Calculated properties

Al1 Au1 Te2 (#187) by PBE+D3(BJ) => calculated band gap 0.00 eV
C6 Si5 Sn1 (#8), (001) in-plane biaxial strain of -1.2% by DFT (PBE) => calculated band gap 0.76 eV
ordered Sn0.25Ge0.75Te (#8) by HSE06 hybrid DFT => calculated band gap 0.48 eV
Al4 Mg1 O8 Zn1 (#216), P = 20 GPa by PBEsol+D3(BJ) => calculated band gap 4.94 eV
O10 Ta3 V1 (#6) by HSE06 hybrid DFT => calculated band gap 1.90 eV
SrAl2ZrO6 (I-42m), at 5 GPa by PBE0@PBE => calculated band gap 5.44 eV
Bi1 Sb1 Te3, 2D slab by PBE+D3(BJ) => calculated band gap 0.78 eV
S1 Se1 Zr1 (#12) by DFT-LDA => calculated band gap 0.35 eV; vs measured: S1 Se1 Zr1 (alloy, P-3m1): band gap = 1.32 eV (optical absorption)
diamond cubic silicon (#227) by DFT (PBE) => calculated band gap 0.54 eV; vs measured: band gap = 1.11 eV (indirect)
2H-YCuO2 (P63/mmc), at 12 GPa by GW (G₀W₀@PBE) => calculated band gap 3.71 eV; vs measured: YCuO2 (phase not stated) at ambient pressure: optical gap = 3.5 eV
sodium niobium oxide (#33), (001) in-plane biaxial strain of +1.5% by PBE0@PBE => calculated band gap 5.26 eV; vs measured: unstrained NaNbO3 (Pbcm): band gap = 3.78 eV (295 K, spectroscopic ellipsometry)
Cd1 Mg1 O4 Sn2 (#6), P = 4 GPa by PBE+D3(BJ) => calculated band gap 0.40 eV